{"formula": "FeMnNi2", "sg": "Pmma, No. 51", "case": "2 + 2 superlattice", "xc": "DFT (PBEsol)", "remark": "not the ground state", "magnetic moment per atom [μB/atom]": 1.17}
{"formula": "Mn3Ti3O", "sg": "P31m, No. 157", "case": "1 + 1 superlattice", "xc": "HSE06 hybrid DFT", "remark": "doubtful", "magnetic moment per atom [μB/atom]": 1.24}
{"formula": "SnAlAg2Co4", "sg": "P4/mmm, No. 123", "case": "1 + 1 superlattice", "xc": "HSE06 hybrid DFT", "magnetic moment per atom [μB/atom]": 0.83}
{"formula": "Sn2NiCdN4", "sg": "I-4, No. 82", "case": "1 + 1 superlattice", "xc": "WC", "magnetic moment per atom [μB/atom]": 0.25}
{"formula": "TmCsO2", "sg": "R-3m, No. 166", "xc": "DFT (PBEsol)", "magnetic moment per atom [μB/atom]": 0.50}
{"formula": "MnFe2Si", "sg": "Fm-3m", "xc": "PBEsol+SOC", "magnetic moment per atom [μB/atom]": 0.75, "experiment": "saturation moment per atom = 0.6 μB (L2_1, 5 K, bulk, prepared at 900 C)"}
{"formula": "Pd3Pt2Co2Fe", "sg": "I4mm, No. 107", "case": "1 + 1 superlattice", "xc": "SOGGA", "magnetic moment per atom [μB/atom]": 1.01}
{"formula": "Na2TiAlTe4", "sg": "P-3m1", "case": "1 + 1 superlattice", "xc": "LAK", "magnetic moment per atom [μB/atom]": 0.13}
{"formula": "TiAl3-type Pd3V", "xc": "BEEF-vdW", "magnetic moment per atom [μB/atom]": 0.17}
{"formula": "NiCo3", "sg": "P4/mmm, No. 123", "xc": "HSE12", "magnetic moment per atom [μB/atom]": 1.60}
{"formula": "PtFe2Nb", "sg": "P4/mmm, No. 123", "xc": "WC", "magnetic moment per atom [μB/atom]": 0.67}
{"formula": "AgPd2Fe", "sg": "P4/mmm, No. 123", "xc": "DFT (PBEsol)", "magnetic moment per atom [μB/atom]": 0.88}
{"formula": "Ir7Ni2CoFe2", "sg": "Cmmm, No. 65", "case": "1 + 1 superlattice", "xc": "HSE06 hybrid DFT", "magnetic moment per atom [μB/atom]": 0.97}
{"formula": "Ga4Au2ReFe", "sg": "P2/m, No. 10", "case": "2 + 2 superlattice", "xc": "DFT (PBEsol)", "magnetic moment per atom [μB/atom]": 0.17}
{"formula": "MoTiCN", "sg": "P-3m1, No. 164", "xc": "r2SCAN meta-GGA", "magnetic moment per atom [μB/atom]": 0.24}
{"formula": "Heusler GaCo2Nb", "xc": "DFT (PBEsol)", "magnetic moment per atom [μB/atom]": 0.50, "experiment": "saturation moment per atom = 0.4525 μB (5 K, SQUID magnetometry)"}
{"formula": "Cr2TiSe4", "sg": "C2/m", "xc": "DFT (PBEsol)", "magnetic moment per atom [μB/atom]": 0.91}
{"formula": "Ga2Mn2Se5", "case": "two-dimensional crystal", "xc": "DFT-LDA", "remark": "not the ground state", "magnetic moment per atom [μB/atom]": 1.03}
{"formula": "Nb2CoIrNi8", "sg": "Pmn21", "case": "2 + 2 superlattice", "xc": "DFT (PBEsol)", "magnetic moment per atom [μB/atom]": 0.24}
{"formula": "WVO4", "sg": "P21/m, No. 11", "case": "4 + 4 superlattice", "xc": "HSE06 hybrid DFT", "magnetic moment per atom [μB/atom]": 0.24}
{"formula": "GaAlFe2Co4", "sg": "P4/mmm, No. 123", "case": "1 + 1 superlattice", "xc": "r2SCAN meta-GGA", "magnetic moment per atom [μB/atom]": 1.27}
{"formula": "Mn2VSi", "sg": "F-43m", "xc": "HSE03", "remark": "doubtful", "magnetic moment per atom [μB/atom]": 0.25}
{"formula": "InGd3O", "sg": "Pm-3m, No. 221", "xc": "DFT (PBEsol)", "magnetic moment per atom [μB/atom]": 4.22}
{"formula": "VHf4", "sg": "C2/m, No. 12", "xc": "r2SCAN meta-GGA", "magnetic moment per atom [μB/atom]": 0.43}
{"formula": "WNi4CoFe2", "sg": "P4/mmm, No. 123", "case": "1 + 1 superlattice", "xc": "HSE06 hybrid DFT", "magnetic moment per atom [μB/atom]": 1.40}
{"formula": "Cu3Co", "sg": "I4/mmm, No. 139", "xc": "r2SCAN meta-GGA", "magnetic moment per atom [μB/atom]": 0.45}
{"formula": "Cr2As", "sg": "Fm-3m, No. 225", "xc": "PBEsol+SOC", "remark": "not the ground state", "magnetic moment per atom [μB/atom]": 1.32}
{"formula": "Ti6CN2", "sg": "P-31m, No. 162", "xc": "HSE06 hybrid DFT", "remark": "doubtful", "magnetic moment per atom [μB/atom]": 0.21}
{"formula": "LaCoSiP", "sg": "P4/nmm", "xc": "BLYP", "magnetic moment per atom [μB/atom]": 0.09}
{"formula": "AuPd2Ni2", "sg": "Pmmn, No. 59", "case": "2 + 2 superlattice", "xc": "HSE06 hybrid DFT", "magnetic moment per atom [μB/atom]": 0.42}
{"formula": "FePd5", "sg": "Cmmm", "xc": "DFT (PBEsol)", "magnetic moment per atom [μB/atom]": 0.82}
{"formula": "Al2ZnCu4Mn", "sg": "P4/mmm, No. 123", "xc": "vdW-DF-cx", "magnetic moment per atom [μB/atom]": 0.39}